According to AM05, TaWSi4 (space group Cmmm) has a mean density of states in a window of roughly ±0.2 eV centred on EF of 0.236 states/eV per atom.

According to HSE06, a two-dimensional (2D) nanosheet of BiVBr6 (remark: doubtful: the run may have ended in a false, metastable or unconverged electronic or spin state) has a workfunction of 6.65 eV.

According to PBEsol, a two-dimensional (2D) nanosheet of AgC12 has a mean density of states in a window of roughly ±0.2 eV centred on EF of 0.079 states/eV per atom.

Measurements on FeBO3 (R-3c) find an ordered moment of 4.7 μB (for Fe, 77 K). At the rSCAN level, calcite-type iron borate (space group R-3c) (FM) shows a maximum local spin moment of 4.208 Bohr magnetons.

At the PBE level, LiAg3Cl2Br2 (space group P4mm) (+2% [100] uniaxial strain, lateral dimensions fixed) shows an elastic strain energy of 1.236 meV/atom and a tension-positive uniaxial stress of 0.950 GPa.

At the PW91+SOC level, a sheet of MoO3 shows an ionization energy of 8.57 eV.

According to PBEsol, Ba3ZrSn2O9 (space group P4/mmm) (under an applied pressure of 8 GPa) has a theoretical minimum direct energy gap of 2.238 eV.

According to PBE+D3(BJ), antimony trisulfide (space group C2/m) (under biaxial strain of -3% in the (001) plane) has an elastic strain energy of 10.26 meV/atom and a ⟨σ∥⟩ (tension positive) of -2.312 GPa.

According to PBE, VNbO4 (space group P2_1) (FM) has an atomic volume of 11.2 Å3/atom.

At the PBEsol level, KCo2Hg9 (space group P6/mmm) (remark: doubtful: it relaxed to a cell whose proportions differ from the given one's by over 8%) shows a magnetization M of 0.17 μB/atom.

According to LDA, Co3PtSi4 (space group R3) has a mean density of states in a window of roughly ±0.2 eV centred on EF of 0.439 states/eV per atom.

When unstrained BeBr2 (Ibam) is measured, the highest zone-centre phonon is 585 cm⁻¹ (powder, Raman spectroscopy). At the PBE+D3(BJ) level, BeBr2 (space group Ibam) (+3% uniaxial strain along [001], other dimensions held) (remark: without LO-TO splitting) shows a highest optical phonon frequency at Γ of 579 cm⁻¹.

According to PBEsol, ScNbO4 (space group Cmmm) has a directionally averaged hole effective mass (harmonic mean) of 2.121 m_e.

At the HSE06@PBE level, Ge3Si3N8 (space group Cc) shows a theoretical energy band gap of 4.83 eV.

At the r2SCAN level, wurtzite magnesium telluride (under biaxial strain of -1% in the (0001) plane) shows an average electron effective mass of 0.20 m_e.

According to PBEsol, Sb2Ga2PAs3 (space group R3m) has a ΔEf of 0.03 eV per atom.

According to PBE, anti-Ruddlesden-Popper Sr4P2O (space group I4/mmm) (+1.5% biaxial strain in the (001) plane) has an atomic volume of 27.3 Å3/atom.

According to MACE-MPA-0 (machine-learned potential), VCr2Sn (space group Ama2) has a frequency of the lowest Γ-point optical mode (negative values denote imaginary frequencies) of -32.40 cm⁻¹.

According to PBE, NbTi3Si4 (space group Pmmm) has a first-shell Si bond distance (max.) of 2.930 Å.

According to LDA, SnHgSeTe (space group Pm) has a mean density of states in a window of roughly ±0.2 eV centred on EF of 0.441 states/eV per atom.

According to MS2, NaLiGa2Te4 (space group P-42_1m) (remark: doubtful: it includes the strain energy of another functional's geometry) has an energy relative to the ordered I-4 structure of 124.3 meV/atom.

According to r2SCAN+SOC, Cu3Au-type TaIr3 has a bulk modulus B of 348 GPa.

In the lab, unstrained BN (F-43m) shows a volume of 5.91 Å³/atom (diffraction). At the rev-vdW-DF2 level, BN (space group P-6m2) (+1% uniaxial strain along [11-20]) shows an atomic volume of 8.9 Å3/atom.

At the PBE level, PbSnBi2 (space group P3m1) (in the unit cell of PbGeBi2) shows an average nearest-neighbor distance of 3.143 Å and a Sn-site bond length averaged over the 3 nearest neighbours of 3.116 Å.